DFT results

Crystal & Space group & Case & Method & Remark & Result & lab value \\
\hline
(001)-oriented Al1 Tc2 surface & I4/mmm & - & DFT (r2SCAN) & - & surface energy σ 2.80 J/m² & - \\
S3 Tl2 Zr1 & P21/m & - & r2SCAN+rVV10 & - & density ρ 6.53 g cm⁻³; energy relative to competing phases -19 meV/atom; cohesive energy per atom 4.50 eV atom⁻¹ & - \\
Fe2 Pd1 & Fd-3m & - & DFT (r2SCAN) & - & density ρ 9.25 g cm⁻³; energy relative to competing phases 73 meV/atom; cohesive energy per atom 4.49 eV atom⁻¹; Fermi-level density of states 0.48 per eV per atom & - \\
Mo1 Pt2 & Immm & - & DFT (r2SCAN) & - & compression modulus 296 GPa & - \\
Er1 N2 Nb1 & Pnma & neutral N vacancy, N-rich limit & DFT (r2SCAN) & - & formation enthalpy 3.31 eV & - \\
metacinnabar (mercury sulfide) & - & start: HSE06 & G0W0 from HSE06 & - & min. Eg^dir (G0W0, HSE06 start) 0.48 eV; difference between the lowest direct and fundamental band gaps (E_dir − Eg) from G₀W₀ on top of HSE06 0.00 eV & HgS (F-43m): optical gap = 0.54 eV (film, absorption edge from transmission and reflection) \\
La2Pd2O5 & P42/m & - & HSE06 (on a learned potential's structures, which DFT didn't relax again where its forces were small, with any size correction from that potential's own relaxations, and in HSE06's lattice) & - & HSE06 migration barrier of interstitial Cu along the lowest-energy path 2.096 eV & - \\
Cu21Ag19 & P1 & - & DFT (r2SCAN) & - & mean atomic volume 14.3 A^3/atom & - \\
BaPd5Si12 & C2/m & - & r2SCAN, with faces that a learned potential relaxed and DFT didn't & - & 5 nm particle formation energy from slabs optimized with a machine learning potential rather than DFT -0.106 eV atom⁻¹ & - \\
B2 zirconium cobalt & Pm-3m & - & DFT (r2SCAN) & - & total magnetic moment per atom 0.49 μ_B/atom & - \\
Cu2 Ga3 Na1 & Cmcm & - & DFT (r2SCAN) & - & compression modulus 67 GPa & - \\
marcasite-type ruthenium diarsenide & Pnnm & - & DD-r2SCANH with spin-orbit coupling & - & smallest vertical gap relative to the band gap Eg, both from DD-r2SCANH 0.43 eV & - \\
Mg2GeN2 & P42/mbc & - & DFT (r2SCAN) & - & calculated energy band gap 0.00 eV & - \\
ordered Mg0.9375Cd0.0625 & P-6m2 & - & DFT (r2SCAN) & - & area fraction of {0001} facets in the Wulff shape 22.3 % & - \\
(10-14)-oriented Dy1 K1 O2 surface & R-3m & atoms: as cut & HSE06, as a correction to r2SCAN+rVV10 & 4f levels left out & HSE06-calculated ionization energy (IE) 5.51 eV; HSE06 electron affinity -0.01 eV & - \\
Gd2 O1 S2 & Pnma & - & DFT (r2SCAN) & - & mean atomic volume 20.6 A^3/atom & Gd2 O1 S2 (P21/c): volume = 19.89 Å³/atom (293 K, diffraction) \\
Sc4CSe3 & R-3m & - & DFT (r2SCAN) & - & total magnetic moment per atom 0.00 μ_B/atom & - \\
Au8 Sn3 Sr3 & Pnnm & - & DFT (r2SCAN) & - & compression modulus 73 GPa & - \\
Cu3 Ga4 La1 O12 & Im-3 & - & DFT (r2SCAN) & - & compression modulus 215 GPa & - \\
Hf1 Nb3 & Immm & - & DFT (r2SCAN) & - & total magnetic moment per atom 0.00 μ_B/atom & - \\
gallium borate & R-3c & - & DFT (r2SCAN) & - & density ρ 5.79 g cm⁻³; cohesive energy per atom 4.93 eV atom⁻¹ & - \\
(110)-oriented Ge1 Mn2 V1 surface & Fm-3m & - & DFT (r2SCAN) & - & energy of hydrogen adsorption with the regularized-restored SCAN (r²SCAN) functional -0.928 eV & - \\
Al7 Bi1 Ga24 N32 & P1 & - & r2SCANh & - & mean atomic volume 11.3 A^3/atom & - \\
Sc2 Sn1 Te1 & Cmcm & elements: Sc and Sn & r2SCAN+rVV10 & - & lowest Sc–Sn antisite pair formation energy 3.98 eV & - \\
La2 Mn6 O24 Rh7 Ti1 & P1 & - & hybrid DFT (HSE06) & - & density ρ 6.93 g cm⁻³; energy relative to competing phases 26 meV/atom & - \\
Ti2ZnN MAX phase & - & - & r2SCAN+rVV10 & - & density ρ 5.63 g cm⁻³; energy relative to competing phases 42 meV/atom; cohesive energy per atom 5.25 eV atom⁻¹; Fermi-level density of states 0.47 per eV per atom & - \\
barium zinc pyrophosphate & P-1 & - & hybrid DFT (HSE06) & - & calculated direct band gap 6.51 eV; calculated Eg (with SOC) 6.51 eV & - \\
(101)-oriented Sc6 Se1 Te2 surface & C2/m & - & DFT (r2SCAN) & - & surface energy σ 0.91 J/m² & - \\
(110)-oriented beta-CoGa surface & - & slab: large & RPBE & - & RPBE adsorption energy of C 2.56 eV; RPBE adsorption energy of O 0.31 eV; carbon adsorption energy minus oxygen adsorption energy calculated with the RPBE functional 2.256 eV & - \\
Pb1 Te2 & I4/mcm & - & r2SCAN+rVV10 & - & area fraction of {001} facets in the Wulff shape 0.5 % & - \\
Fe1 Ge1 O6 Sb1 & P-31c & - & hybrid DFT (HSE06) & - & mean atomic volume 10.4 A^3/atom & - \\
cesium thiocyanate & Pnma & - & hybrid DFT (HSE06) & - & calculated energy band gap 5.52 eV & - \\